DFT results

Task: estimate the HSE06@PBE result for Ga2S2Te [I4_1md] ((001) in-plane biaxial strain of +2.4%, no out-of-plane cell relaxation).
Answer: calculated band-gap energy 3.0 eV

Q: What does LDA give for PdNiGe2 [P2_1/m] (+1.5% biaxial strain parallel to (001))?
A: The calculated band-gap energy is 0.0 eV.

Q: What does PBE give for TiNiAl2 [I4/mmm]?
A: The calculated band-gap energy is 0.0 eV.

Task: estimate the HSE06@PBE result for InHgAsS3 [Cc] (+1.5% biaxial strain in the (001) plane).
Answer: calculated band-gap energy 1.5 eV

Q: What does HSE06@PBE give for GeSi5N8 [I-4]?
A: The calculated band-gap energy is 5.2 eV.

Experimentally, unstrained ScPdSb (F-43m) has a band gap of 0.23 eV.
Q: What does HSEsol give for half-Heusler ScPdSb [F-43m] (+2.25% biaxial strain in the (110) plane)?
A: The calculated band-gap energy is 0.3 eV.

Q: What does PBEsol give for Cd3TeS2 [Cmc2_1] ([100] axis strained uniaxially by +2.4%)?
A: The calculated band-gap energy is 0.9 eV.

In the lab, unstrained CsCl (Pm-3m) shows a band gap of 8.3 eV.
Q: What does GW (G0W0@PBE) give for rock salt CsCl [Fm-3m] ([111] axis strained uniaxially by -0.5%)?
A: The calculated band-gap energy is 7.6 eV.